At the r2SCAN level, Ba2Hg2PBiO (Cm) (remark: doubtful: the cells may differ in a second way, such as a distortion that only some of them made, so their differences needn't come from the stated change) shows a density of 7.478 g/cm³, a mean distance to the nearest neighbour of 2.549 Å, a lattice constant a of 13.02 Å, a lattice constant b of 4.492 Å, a lattice constant c of 7.422 Å and a β of the conventional cell of 107.5 °. According to r2SCAN+D3(BJ), Bi2Te3-type In2Te3 (+2.25% [11-20] uniaxial strain) has a density of states within about 0.2 eV of the Fermi level of 0.225 states/eV per atom, an energy relative to the unstrained cell of 2.786 meV/atom and a uniaxial stress, positive in tension of 1.277 GPa. At the HSE06 level, KSeO4 (P-1) (+1.5% [100] uniaxial strain) shows a longest distance from O to its first shell of neighbours of 1.615 Å and a mean transverse strain of -0.479 %. At the LDA level, RuS2 (P42/mnm) shows a volume of 16.6 Å³/atom. As measured, RuS2 (Pa-3) has a volume of 14.72 Å³/atom (diffraction). At the PBEsol level, Al4Ti8CN3 (P-3m1) (-2% [1-100] uniaxial strain) shows a density of states within about 0.4 eV of the Fermi level of 0.429 states/eV per atom, an energy relative to the unstrained cell of 4.799 meV/atom and a uniaxial stress, positive in tension of -6.082 GPa. According to r2SCAN, CsZnP (P-6m2) has a bulk modulus of 38 GPa. At the SevenNet-0 (machine-learned potential) level, CuHf3 (P4/mmm) shows a shear modulus (Hill average) of 21.19 GPa, a Young's modulus (Hill average) of 60.23 GPa, a Poisson's ratio (Hill average) of 0.421, a longitudinal speed of sound in a polycrystal of 3.522 km/s, a transverse speed of sound in a polycrystal of 1.300 km/s and an elastic Debye temperature of 162.3 K. According to PBEsol, an atomically thin sheet of MgSnSSe (in-plane strain: +2.25%, biaxial) has a lowest optical phonon at the zone centre (negative if imaginary) of 30.82 cm⁻¹. According to PBEsol, Sr2RuAlO6 (Fm-3m) (-1% biaxial strain in the (001) plane) (remark: not the ground state) has a volume of 11.2 Å³/atom. According to HSE06, Sc4SiTe3 (Pm-3m) has a calculated band gap of 0.00 eV. According to PBEsol, Ac2OH4 (R-3m) has a calculated band gap of 2.15 eV. According to PBEsol, Au8Pd3 (C2/m) has a volume of 16.2 Å³/atom. At the optB88-vdW level, Cu14MnGe (P4/mmm) shows a magnetic moment of 0.25 μB/atom. According to r2SCAN, Rb2GeSb2 (Ibam) has a bulk modulus of 16 GPa. At the SevenNet-l3i5 (machine-learned potential) level, α-PdTi (-2.4% [100] uniaxial strain) shows an energy relative to the unstrained cell of 2.898 meV/atom and a uniaxial stress, positive in tension of -2.435 GPa. According to PBEsol, PbZn2SSe2 (P3m1) has a volume of 20.4 Å³/atom. At the HSE06 level, ReW5Ta (Fmm2) shows a calculated band gap of 0.00 eV. According to HSE06, CoAsO4 (C2/m) has a calculated band gap of 4.16 eV. According to HSE06, Al5IrNiCo2Ru (Amm2) has a volume of 12.4 Å³/atom. At the SCAN level, PbGe3C2 (P3m1) (remark: doubtful: it includes the strain energy of another functional's geometry) shows a formation energy of 0.82 eV/atom. According to SOGGA11-X, CS2 (Pa-3) (+1.6% biaxial strain in the (001) plane, other dimensions held) has a calculated band gap of 6.13 eV. At the optB88-vdW level, Ni6ZnSn (P-6m2) (remark: doubtful: it includes the strain energy of another functional's geometry) shows a formation energy of -0.10 eV/atom. According to r2SCAN, ordered In0.875Ga0.125Sb0.625As0.375 (P3m1) (at 4 GPa) has a change in volume of -6.905 %. At the SevenNet-0 (machine-learned potential) level, Bi3Sc4Se (Pm-3m) (Immm ordering, 50% unlike pairs) shows a shear modulus (Hill average) of 22.83 GPa, a Young's modulus (Hill average) of 61.32 GPa, a highest zone-centre vibration of the computed cell of 180.8 cm⁻¹, an energy relative to the Cmmm order of 57.45 meV/atom, a Poisson's ratio (Hill average) of 0.343 and a longitudinal speed of sound in a polycrystal of 3.660 km/s.